Calculated properties

orthorhombic LaZn2GeC (space group No. 63) was studied in LDA, where its theoretical E_gap equals 0.0 eV.
Within PBEsol, rhombohedral In2Ga3N5 (space group No. 160) (+1% [11-20] uniaxial strain, lateral dimensions fixed) is found to have a strain energy of 1.097 meV atom⁻¹ and a uniaxial stress (+ tensile, − compressive) of 2.688 GPa.
Within vdW-DF-cx, Ir2VAl (space group Fm-3m) (on the lattice of Mn2VAl) is found to have a mean density of states in a window of roughly ±0.2 eV centred on E_F of 1.142 states/eV per atom, an average v_F of 2.194 10⁵ m/s, a spin polarisation of the electronic states near the Fermi level of 38.41 % and a largest single-site spin moment (m_max) of 1.014 μ_B.
trigonal Ag3In2 (space group No. 164) was studied in PBEsol (remark: without LO-TO splitting), where its highest Γ-point phonon frequency equals 170 1/cm.
Within SCAN+rVV10, tetragonal V3Se (space group No. 121) (+4.5% [001] uniaxial strain, lateral dimensions fixed) is found to have a mean density of states in a window of roughly ±0.4 eV centred on E_F of 0.847 states/eV per atom.
orthorhombic ScPb2NbO6 (space group No. 38) was studied in r2SCAN, where its ΔE_f equals -2.6 eV/atom.
Within r2SCAN, trigonal MgCd5SeTe5 (space group No. 156) is found to have an atomic volume of 34 Å3/atom.
Within HSE12, monoclinic C2H6Zn (space group No. 14) (under 4 GPa pressure) is found to have a theoretical direct gap E_g,dir of 6.009 eV.
Within r2SCAN, monoclinic V2W2Mo3 (space group No. 12) ((001) plane strained biaxially by -2.25%, remaining dimensions unchanged) is found to have a mean density of states in a window of roughly ±0.2 eV centred on E_F of 0.473 states/eV per atom, a strain energy of 31.55 meV atom⁻¹ and an average of the two in-plane principal stresses (tension taken as positive) of -15.55 GPa.
Within LDA, Cr2Ru (space group Fd-3m) (remark: doubtful: it includes the strain energy of another functional's geometry) is found to have a ΔE_f of 0.0 eV/atom.
Within BLYP, MgV2O4 (space group I41/amd) (at 5 GPa) is found to have a largest single-site spin moment (m_max) of 1.536 μ_B. In the lab, MgV2O4 (I41/amd) at ambient pressure shows an ordered moment of 0.7 μB (for V, neutron diffraction).
Within r2SCAN+rVV10, C2H8ZnN2O4Te2 (space group P21/c) (at 8 GPa) (remark: doubtful) is found to have an electron effective mass m* of 0.89 m_0.
Ba2Cu2MnO2Se2 (space group I4/mmm) was studied in SevenNet-l3i5 (machine-learned potential), where its atomic volume equals 19 Å3/atom.
wurtzite-derived Mg2PN3 (uniaxial strain ε = +1.2% along [010]) was studied in PET-OMAD-S (machine-learned potential), where its strain energy equals 0.918 meV atom⁻¹ and its uniaxial stress (+ tensile, − compressive) equals 2.297 GPa.
RbKGe2H6 (space group Pm) was studied in HSE06, where its atomic volume equals 18 Å3/atom.
Within r2SCAN, trigonal CsSrBiBr6 (space group No. 163) (fixed CsCaBiBr6 cell) is found to have a directional harmonic mean hole mass ⟨1/m_h*⟩⁻¹ of 5.311 m_0.
tetragonal Mn4Fe3Ni (space group No. 139) was studied in rVV10, where its lowest Γ-point phonon frequency excluding acoustic modes (imaginary reported as negative) equals 188.0 1/cm.
A nanosheet of GeSb2Te4 (uniaxial strain ε_xx = +1%, x ∥ shortest lattice vector) was studied in PBEsol (remark: doubtful), where its electron affinity (EA) equals 4.8 eV.
trigonal SrLaPt2P2 (space group No. 164) (+1% biaxial strain parallel to (0001)) was studied in r2SCAN, where its ε_⊥ (normal to the (0001) plane) equals -0.704 %.
Within MN15-L, trigonal CsAgGeF6 (space group No. 149) is found to have an electron effective mass m* of 0.69 m_0.
CuTlTe2 (space group P-4m2) was studied in r2SCAN, where its elastic modulus C44 equals 23.70 GPa, its Voigt-Reuss-Hill Poisson ratio ν_VRH equals 0.332, its v_L (polycrystal) equals 3.101 km/s, its isotropic aggregate V_S equals 1.554 km/s and its Debye temperature derived from elastic moduli equals 164.3 K.
cubic Ca2AlBiO6 (space group No. 225) was studied in MACE-MPA-0 (machine-learned potential), where its atomic volume equals 13 Å3/atom.
ZnIr2Ge (space group Fm-3m) was studied in HSE12, where its theoretical E_gap equals 0.0 eV.
tetragonal Ta5Fe4Co (space group No. 123) was studied in PBEsol, where its atomic volume equals 14 Å3/atom.